Simulation summary

## SnC (P6₃mc), uniaxial strain ∥ [112̄0]: +0.8%
DFT-r2SCAN results
volume: 16.2 Å3/atom

## ScSbTe₃ (Cmc2₁)
DFT (LDA) results
effective mass of electrons: 0.28 m0

## CO₂ (Cmce)
optB86b-vdW results
lowest ω_opt(Γ) (< 0 if imaginary): 64.37 cm⁻¹

## MoP (P6₃/mmc), biaxially strained by +2% in the (0001) plane
DFT-r2SCAN results
volume: 14.9 Å3/atom
observed: unstrained MoP (P-6m2): volume = 14.35 Å³/atom (diffraction)

## RbIn3I4 (Cmmm)
DFT-r2SCAN results
G_Hill: 5.57 GPa
isotropic Young's modulus in the Voigt–Reuss–Hill (VRH) scheme: 14.83 GPa
Poisson's ratio (Hill): 0.332
longitudinal sound speed in the polycrystalline material: 2.253 km s⁻¹
S-wave velocity of the polycrystalline material: 1.130 km s⁻¹

## Sr₂Si₃O₈ (C2/m)
DFT-HSE06 results
volume: 11.3 Å3/atom

## LaCuAl (P-6m2), on the lattice of LaPdAl
DFT-PBEsol results
N(E) within ~0.2 eV of EF: 1.199 states/eV per atom
average Fermi velocity: 2.684 10⁵ m/s

## ordered In₀.₃Ga₀.₃Al₀.₄P₀.₆As₀.₄ (Cm)
PET-OMat-S (machine-learned potential) results
remark: without LO-TO splitting
highest phonon wavenumber at q = 0 (without LO–TO splitting): 430 cm⁻¹